Simulation summary

| Compound | Space group | Case | Theory | Remark | Result | measured |
|---|---|---|---|---|---|---|
| cubic strontium hafnium oxide | - | - | WC | - | Poisson's ratio (Voigt–Reuss–Hill average) 0.251; polycrystalline longitudinal sound velocity 6.417 km/s; isotropic aggregate VS 3.700 km/s; Debye characteristic temperature from elastic data 508.8 K | SrHfO3 (orthorhombic perovskite, Pnma): longitudinal speed of sound 6118 m/s (ceramic, 298 K, 91% dense, ultrasonic pulse-echo), transverse speed of sound 3531 m/s (ceramic, 298 K, 91% dense, ultrasonic pulse-echo), Debye temperature 490 K (ceramic, from elastic constants, 91% dense, ultrasonic pulse-echo) |
| Ti3InC | Pm-3m, #221 | in the Sc3InC lattice | DFT (PBEsol) | - | Poisson's ratio (Voigt–Reuss–Hill average) 0.149; polycrystalline longitudinal sound velocity 5.050 km/s; isotropic aggregate VS 3.242 km/s; Debye characteristic temperature from elastic data 402.3 K | - |
| Rb2SeBr6 | Fm-3m, #225 | in the K2SeBr6 lattice | DFT (PBEsol) | - | Poisson's ratio (Voigt–Reuss–Hill average) 0.289; polycrystalline longitudinal sound velocity 2.570 km/s; isotropic aggregate VS 1.400 km/s; Debye characteristic temperature from elastic data 148.3 K | - |
| rock-salt magnesium selenide | - | - | DFT (PBE) | - | Poisson's ratio (Voigt–Reuss–Hill average) 0.222; polycrystalline longitudinal sound velocity 5.330 km/s; isotropic aggregate VS 3.185 km/s; Debye characteristic temperature from elastic data 381.3 K | - |
| RbKMg2F6 | Fm-3m | - | DFT (PBE) | - | Poisson's ratio (Voigt–Reuss–Hill average) 0.236; polycrystalline longitudinal sound velocity 5.915 km/s; isotropic aggregate VS 3.478 km/s; Debye characteristic temperature from elastic data 479.6 K | - |
| half-Heusler ScPdSb | - | - | DFT (PBEsol) | - | Poisson's ratio (Voigt–Reuss–Hill average) 0.301; polycrystalline longitudinal sound velocity 4.962 km/s; isotropic aggregate VS 2.646 km/s; Debye characteristic temperature from elastic data 320.2 K | - |
| diamond-cubic germanium | - | - | DFT (LDA) | - | Poisson's ratio (Voigt–Reuss–Hill average) 0.197; estimated Vickers hardness (empirical correlation) 8.358 GPa; polycrystalline longitudinal sound velocity 5.155 km/s; isotropic aggregate VS 3.166 km/s; Debye characteristic temperature from elastic data 372.2 K | Poisson's ratio 0.207 (isotropic average of measured elastic constants), microindentation hardness 800 kgf/mm² (single crystal), longitudinal speed of sound 5.32 km/s, transverse speed of sound 3.2 km/s (cubic), Debye temperature 374 K (pure) |
| ordered Cd0.5Zn0.5Ga2O4 | F-43m, #216 | - | DFT (PBEsol) | - | Poisson's ratio (Voigt–Reuss–Hill average) 0.339; polycrystalline longitudinal sound velocity 6.465 km/s; isotropic aggregate VS 3.195 km/s; Debye characteristic temperature from elastic data 480.4 K | - |
| ordered Hf0.25Zr0.75N | Pm-3m, #221 | - | DFT (r2SCAN) | - | Poisson's ratio (Voigt–Reuss–Hill average) 0.249; polycrystalline longitudinal sound velocity 7.430 km/s; isotropic aggregate VS 4.295 km/s; Debye characteristic temperature from elastic data 621.4 K | - |
| rock-salt TiC | Fm-3m | - | DFT (PBE) | - | Poisson's ratio (Voigt–Reuss–Hill average) 0.214; polycrystalline longitudinal sound velocity 10.05 km/s; isotropic aggregate VS 6.063 km/s; Debye characteristic temperature from elastic data 920.6 K; average electron speed at the Fermi level 5.675 10⁵ m/s | Poisson's ratio 0.19 (ceramic, 298 K, hot-pressed, pulse echo overlap), longitudinal speed of sound 10.12 km/s (ceramic, ultrasonic pulse-echo), transverse speed of sound 6.1 km/s (ceramic, 96% dense, pulse-echo ultrasonic), Debye temperature 845 K (calorimetric) |
| LiAlCo4Se8 | F-43m | - | DFT (PBEsol) | - | Poisson's ratio (Voigt–Reuss–Hill average) 0.314; polycrystalline longitudinal sound velocity 4.744 km/s; isotropic aggregate VS 2.471 km/s; Debye characteristic temperature from elastic data 313.1 K | - |
| LaCaAlTiO6 | F-43m, #216 | - | DFT (PBEsol) | - | Poisson's ratio (Voigt–Reuss–Hill average) 0.248; polycrystalline longitudinal sound velocity 8.213 km/s; isotropic aggregate VS 4.753 km/s; Debye characteristic temperature from elastic data 706.6 K | - |
| diamond (carbon) | - | P = 1.5 GPa | r2SCAN+rVV10 | - | Poisson's ratio (Voigt–Reuss–Hill average) 0.075; polycrystalline longitudinal sound velocity 18.37 km/s; isotropic aggregate VS 12.46 km/s; Debye characteristic temperature from elastic data 2275 K | C (diamond, Fd-3m) at ambient pressure: Poisson's ratio 0.07 (indenter), longitudinal speed of sound 18.2 km/s (298 K), transverse speed of sound 12.8 km/s, Debye temperature 1860 K (approximate value) |
| gallium(III) antimonide | F-43m, #216 | in the InSb lattice | DFT (PBE) | doubtful | Poisson's ratio (Voigt–Reuss–Hill average) 0.029; polycrystalline longitudinal sound velocity 3.035 km/s | unstrained GaSb (sphalerite, F-43m): Poisson's ratio 0.3 |
| Ba4Se3O | Pm-3m, #221 | - | DFT (PBEsol) | - | Poisson's ratio (Voigt–Reuss–Hill average) 0.255; polycrystalline longitudinal sound velocity 3.884 km/s; isotropic aggregate VS 2.227 km/s; Debye characteristic temperature from elastic data 230.4 K | - |
| cubic barium metastannate | - | - | DFT (PBE) | - | Poisson's ratio (Voigt–Reuss–Hill average) 0.229; polycrystalline longitudinal sound velocity 6.029 km/s; isotropic aggregate VS 3.573 km/s; Debye characteristic temperature from elastic data 482.4 K | Poisson's ratio 0.221 (polycrystal, 95% dense, ultrasonic pulse-echo), longitudinal speed of sound 6150 m/s, or 6.15 km/s (cubic, single crystal, 298 K, flux-grown), transverse speed of sound 3333 m/s (cubic, single crystal, 298 K, flux-grown), Debye temperature 522 K (cubic, ceramic, from elastic constants, about 95% dense, ultrasonic pulse-echo) |
| ScAuGe | F-43m, #216 | - | DFT (PBE) | - | Poisson's ratio (Voigt–Reuss–Hill average) 0.321; polycrystalline longitudinal sound velocity 4.197 km/s; isotropic aggregate VS 2.154 km/s; Debye characteristic temperature from elastic data 261.6 K | - |
| zinc-blende GaAs | F-43m | - | DFT (PBEsol) | - | Poisson's ratio (Voigt–Reuss–Hill average) 0.242; estimated Vickers hardness (empirical correlation) 6.521 GPa; polycrystalline longitudinal sound velocity 4.890 km/s; isotropic aggregate VS 2.855 km/s; Debye characteristic temperature from elastic data 333.1 K | Poisson's ratio 0.244 (isotropic average of measured elastic constants), microindentation hardness 7.5 GPa, longitudinal speed of sound 5.24 km/s, transverse speed of sound 3.35 km/s (300 K), Debye temperature 345 K (calorimetric, low-temperature T^3 limit of the heat capacity) |
| rock-salt lithium bromide | Fm-3m, #225 | - | PBE+D3(BJ) | - | Poisson's ratio (Voigt–Reuss–Hill average) 0.227; polycrystalline longitudinal sound velocity 4.030 km/s; isotropic aggregate VS 2.395 km/s; Debye characteristic temperature from elastic data 293.2 K | Poisson's ratio 0.256 (298 K, isotropic value quoted from compiled elastic data), longitudinal speed of sound 3.613 km/s (rock salt, 300 K, Hill average of single-crystal elastic constants, ultrasonic pulse), transverse speed of sound 2.083 km/s (rock salt, 295 K, Hill average of single-crystal elastic constants, ultrasonic pulse), Debye temperature 249 K (NaCl structure, 298 K, from elastic constants) |
| Cu3Au-type ScPt3 | - | - | DFT (r2SCAN) | - | Poisson's ratio (Voigt–Reuss–Hill average) 0.301; polycrystalline longitudinal sound velocity 4.621 km/s; isotropic aggregate VS 2.465 km/s; Debye characteristic temperature from elastic data 326.7 K | - |
| zinc-blende aluminum monophosphide | - | - | DFT (PBEsol) | - | Poisson's ratio (Voigt–Reuss–Hill average) 0.276; estimated Vickers hardness (empirical correlation) 6.909 GPa; polycrystalline longitudinal sound velocity 7.932 km/s; isotropic aggregate VS 4.412 km/s; Debye characteristic temperature from elastic data 534.7 K | Vickers hardness 9.4 GPa (zincblende), Debye temperature 687 K (300 K) |
| Cr3Si-type trimolybdenum silicide | - | - | DFT (PBEsol) | - | Poisson's ratio (Voigt–Reuss–Hill average) 0.278; polycrystalline longitudinal sound velocity 7.055 km/s; isotropic aggregate VS 3.910 km/s; Debye characteristic temperature from elastic data 533.4 K | Debye temperature 560 K (polycrystal, calorimetric, low-temperature specific heat) |
| cubic tin(IV) oxide | Pa-3, #205 | - | DFT (r2SCAN) | - | Poisson's ratio (Voigt–Reuss–Hill average) 0.291; polycrystalline longitudinal sound velocity 7.212 km/s; isotropic aggregate VS 3.913 km/s; Debye characteristic temperature from elastic data 583.8 K | SnO2 (P42/mnm): Poisson's ratio 0.29 (single crystal, Voigt-Reuss-Hill average of ultrasonic elastic constants); SnO2 (cassiterite, P42/mnm): longitudinal speed of sound 6.95 km/s; SnO2 (rutile, P42/mnm): transverse speed of sound 3.818 km/s (298 K, Hill average from single-crystal constants, ultrasonic pulse), Debye temperature 563 K |
| zinc-blende CuCl | F-43m | - | PW91 | - | Poisson's ratio (Voigt–Reuss–Hill average) 0.402; polycrystalline longitudinal sound velocity 3.940 km/s; isotropic aggregate VS 1.596 km/s; Debye characteristic temperature from elastic data 198.6 K | Poisson's ratio 0.396 (zincblende, Hill average from single-crystal stiffnesses, ultrasonic pulse), longitudinal speed of sound 3.512 km/s (zincblende, Hill average from single-crystal stiffnesses, ultrasonic pulse), transverse speed of sound 1.456 km/s (zincblende, Hill average from single-crystal stiffnesses, ultrasonic pulse), Debye temperature 179 K |